V3Mn3SnPb (space group P-6m2) (1 + 1 superlattice) was studied in GGA-PBE (remark: doubtful: it includes the strain energy of another functional's geometry), where its ΔH_f equals 0.16 eV per atom.

Within PBE+D3(BJ), an atomically thin sheet of InSbSe2Te (untwisted bilayer, Te over deeper-lying Se) (remark: doubtful) is found to have an electron affinity of 5.53 eV.

SiGe (space group I-4m2) (3 + 3 superlattice) was studied in Tersoff (force field), where its atomic volume equals 21.3 Å³ per atom.

An atomically thin sheet of indium monotelluride (InTe) (2L, θ = 180°, Te-over-hollow registry) was studied in PBEsol+D3, where its calculated minimum direct band gap equals 0.930 eV.

Within GGA-PBE, HfZrW2N4 (space group P-3m1, #164) (1/1 superlattice) is found to have an atomic volume of 11.1 Å³ per atom.

CdHgO2 (space group P4/mmm) (1 + 1 superlattice) was studied in PET-OMat-S (machine-learned potential), where its atomic volume equals 14.4 Å³ per atom. In experiments on CdHgO2 (C2/m), the volume is 15.04 Å³/atom (diffraction).

Within GGA-PBE, MnCoPtNi (space group P4/mmm, #123) is found to have a ρ of 12.11 g cm⁻³, a mean nearest-neighbor separation of 2.539 Å, a unit-cell edge length a of 3.775 Å, a c-axis lattice parameter of 7.074 Å and an average distance d_avg from Mn to the 12 nearest atoms of 2.616 Å.

Within MACE-MPA-0 (machine-learned potential), ordered Zn0.5Cd0.5Te (space group P3m1, #156) (4/4 superlattice) is found to have an atomic volume of 33.2 Å³ per atom.

Pb2CSi (space group P-4m2, #115) was studied in GGA-PBEsol, where its ΔH_f equals 1.10 eV per atom.

Within MS2, TaWMo2P4 (space group Pmm2, #25) is found to have a calculated band gap E_g of 0.00 eV.

Within MACE-MPA-0 (machine-learned potential), Fe2SbSe (space group P-6m2, #187) is found to have a modulus of rigidity (Hill average) of 38.77 GPa, an aggregate Young's modulus Y (VRH) of 99.41 GPa, a C11 of 112.8 GPa, a C12 of 47.74 GPa, a C13 of 59.94 GPa and a C33 of 127.8 GPa.

WMoS2TeSe (space group P3m1, #156) (2/2 superlattice) was studied in PBE+D3(BJ) (remark: doubtful: the gap is so narrow that the bands may be inverted), where its hole eff. mass (directional harmonic avg.) equals 1.062 m_0.

CaMgCd2Cl8 (space group P2/m, #10) (1/1 superlattice) was studied in SevenNet-0+D3(BJ) (machine-learned potential), where its bulk modulus B_0 equals 21 GPa.

An atomically thin sheet of GST124 (GeSb2Te4) was studied in TPSS (remark: doubtful), where its electron affinity equals 4.15 eV.

An atomically thin sheet of tin disulfide (SnS2) (two monolayers stacked with a 180° twist, sulfur above tin) was studied in revPBE+D3, where its calculated minimum direct band gap equals 1.679 eV.

Within PBE+D3(BJ), a sheet of HfSe2 (two layers, turned 180°, Se over a deeper Se) is found to have a unit-cell edge length a of 3.724 Å, a mean nearest-neighbor separation of 2.670 Å, a vertical height h between the lowest and highest atoms of 9.360 Å and a center-to-center interlayer distance of 6.194 Å.

Within PBE+D3(BJ), NbMoSe2S2 (space group Pm, #6) (2/2 superlattice) is found to have a DOS within ~0.4 eV of E_F of 0.454 states/eV per atom.

Within BLYP, Cs2Ca2Br3Cl3 (space group P-6m2, #187) (1/1 superlattice) (remark: doubtful: it includes the strain energy of another functional's geometry) is found to have a ΔH_f of -2.40 eV per atom.

Within SevenNet-l3i5 (machine-learned potential), TaVC2 (space group P-6m2) is found to have a C44 of 59.63 GPa and a max. Γ phonon freq. (computed cell) of 687.3 cm-1.

Within HSE06@PBE, ordered Al0.5Ga0.5As (space group P3m1, #156) (4/4 superlattice) is found to have a calculated band gap E_g of 1.54 eV.

mäkinenite (nickel selenide) was studied in WC, where its DOS within ~0.4 eV of E_F equals 0.573 states/eV per atom.

WMoSe2S2 (space group P-6m2, #187) (2/2 superlattice) was studied in PET-OMAD-S+D3(BJ) (machine-learned potential), where its ΔH_f equals -0.83 eV per atom.

Ru2RhNiAl4 (space group Pmm2, #25) was studied in LDA, where its calculated band gap E_g equals 0.00 eV.

NaLiBi2Te4 (space group Pmma, #51) (2/2 superlattice) was studied in r²SCAN (remark: doubtful: differences from other cells or methods may come from unequal k-meshes, smearings or other settings), where its average distance d_avg from Li to the 6 nearest atoms equals 3.183 Å.